* tetragonal BiOCl (P4/nmm), +4.5% uniaxial strain along [110]: PBE+D3(BJ) a 3.988 Å, c-axis length 7.139 Å, volumetric mass density 7.625 g cm⁻³, average nearest-neighbour interatomic distance 2.580 Å, shortest O–neighbor distance in the first coordination shell 2.349 Å, distance from oxygen to the furthest atom in its first coordination sphere 2.349 Å; vs expt.: unstrained BiOCl (P4/nmm): density 7.72 g/cm³ (288 K); unstrained BiOCl (tetragonal, P4/nmm): a = 3.898, c = 7.395 Å
* Nb2O5 (P2/m), -1% uniaxial strain along [010]: r2SCAN meta-GGA (remark: doubtful) electron band mass 0.77 m_e; vs expt.: Nb2O5 (α): electron mass 4 m_e (oxygen-deficient, n-type, Seebeck effect)
* MgZnO2 (P-4m2, tetragonal): r2SCAN meta-GGA calculated band gap 2.51 eV; vs expt.: MgZnO2 (alloy, P63mc): band gap 4.5 eV (film)
* antifluorite Mg2Sn (Fm-3m): DFT (PBEsol) shear modulus (VRH average) 28.09 GPa, aggregate Young's modulus Y (VRH) 69.63 GPa, c11 76.74 GPa, c12 28.43 GPa, c44 31.07 GPa, ν_VRH 0.239; vs expt.: shear modulus 34.2 GPa (Voigt average from measured stiffnesses), C11 82.4 GPa (sound velocities), C12 20.8 GPa (sound velocities), C44 36.6 GPa (sound velocities)
* Co2CuAl (P4/mmm): revPBE total magnetic moment per atom 0.34 μB/atom
* Ca2AsF (P-3m1): HSE06@PBE calculated min. direct gap 0.608 eV
* InGa2AlP4 (P-4m2), +3% uniaxial strain along [001]: DFT (PBEsol) minimum optical phonon frequency ω_min at the Γ point (imaginary modes negative) 68.84 cm⁻¹, orientationally averaged electronic relative permittivity εr,∞ 10.38, n∞ (orientational average) 3.222
* LaPtCdCu (F-43m): DFT (PBEsol) enthalpy of formation -0.42 eV atom⁻¹
* Sn3N4 (P31c, trigonal): DFT (PBE) V/N 17.4 Å³ per atom
* Bi2SbAsSe3Te3, 2D sheet, biaxial strain ε∥ = +2%: DFT (PBE) (remark: doubtful) ionization potential (IP) 5.57 eV
* InV4AlO8 (C2/m, monoclinic): PBE+U a 10.59 Å, b lattice parameter 6.035 Å, c-axis length 10.68 Å, cell angle beta (conventional cell) 110.6 °
* HgMg2SeTe2 (P3m1, trigonal), +1.2% biaxial strain parallel to (0001): DFT (PBEsol) (remark: without LO-TO splitting) highest phonon wavenumber at q = 0 (without LO–TO splitting) 283 cm⁻¹